{"formula": "As2Te3", "case": "sheet, uniaxial ε = -0.75% along the shortest lattice translation", "xc": "PET-MAD-S 1.6+D3(BJ) (machine-learned potential)", "lowest optical phonon at the zone centre (negative if imaginary) [cm⁻¹]": 23.12}
{"formula": "ordered ZnS0.8Te0.2", "sg": "I-4m2", "xc": "PET-OMat-S (machine-learned potential)", "energy of formation [eV per atom]": -0.7}
{"formula": "In2GaAlP4", "sg": "P-4m2", "xc": "LDA", "mean electron mass [electron masses]": 0.11}
{"formula": "ordered InTe0.5Se0.375S0.125", "sg": "P3m1", "xc": "PET-OMat-S+D3(BJ) (machine-learned potential)", "shear modulus (Hill average) [GPa]": 13.48, "Young's modulus (Hill average) [GPa]": 34.60, "elastic constant C11 [GPa]": 55.24, "elastic constant C12 [GPa]": 20.15, "elastic constant C13 [GPa]": 13.57, "elastic constant C33 [GPa]": 39.26}
{"formula": "EuGd2Se4", "sg": "I-42d", "xc": "PBE+U", "lattice constant a [Å]": 8.944, "lattice constant c [Å]": 8.903}
{"formula": "ordered AlP0.5Sb0.5", "sg": "P3m1", "case": "keeping the Al2AsSb lattice", "xc": "PET-MAD-S 1.6+D3(BJ) (machine-learned potential)", "lowest optical phonon at the zone centre (negative if imaginary) [cm⁻¹]": 81.32}
{"formula": "ordered In0.5Ga0.5Sb", "sg": "P3m1", "xc": "PET-OMAD-S (machine-learned potential)", "volume [Å³ per atom]": 32}
{"formula": "Sn2PbSi", "sg": "P21/m", "xc": "PBEsol", "remark": "without LO-TO splitting", "top optical phonon [cm⁻¹]": 320}
{"formula": "Fe2CoPd", "sg": "P4/mmm", "xc": "EAM (force field)", "remark": "without LO-TO splitting", "top optical phonon [cm⁻¹]": 258}
{"formula": "Ag2PdH4", "sg": "I4/mmm", "xc": "PBEsol", "volume [Å³ per atom]": 10}
{"formula": "LiMn2O3", "sg": "C2/c", "case": "+3% (100) biaxial strain, out-of-plane dimension fixed", "xc": "PBEsol", "remark": "not the ground state", "mean distance to the nearest neighbour [Å]": 2.028, "shortest distance from Li to its first shell of neighbours [Å]": 2.147, "longest distance from Li to its first shell of neighbours [Å]": 2.220}
{"formula": "ordered GaP0.2As0.8", "sg": "I-4", "case": "+1.5% (001) biaxial strain", "xc": "GW (G₀W₀@PBE)", "calculated band gap [eV]": 0.9, "lab value": "GaP0.2As0.8 (alloy, F-43m): band gap 1.67 eV (polycrystal, 1e+17 carriers per cm³, 300 K, direct, electroreflectance)"}
{"formula": "rocksalt AgBr", "sg": "Fm-3m", "xc": "PBEsol", "remark": "without LO-TO splitting", "top optical phonon [cm⁻¹]": 87, "lab value": "highest zone-centre phonon 85 cm⁻¹ (25 K, far-infrared reflection)"}
{"formula": "ordered W0.5Mo0.5", "sg": "Cmmm", "xc": "AM05", "density of states within about 0.2 eV of the Fermi level [states/eV per atom]": 0.533, "mean Fermi velocity [10⁵ m/s]": 7.868}
{"formula": "Ta3VO10", "sg": "Pm", "case": "-1.5% (100) biaxial strain", "xc": "r²SCANh", "calculated smallest direct gap [eV]": 2.950}
{"formula": "hexagonal LiIO3", "case": "-2% (0001) biaxial strain", "xc": "PBE", "strain normal to the (0001) plane [%]": 0.432}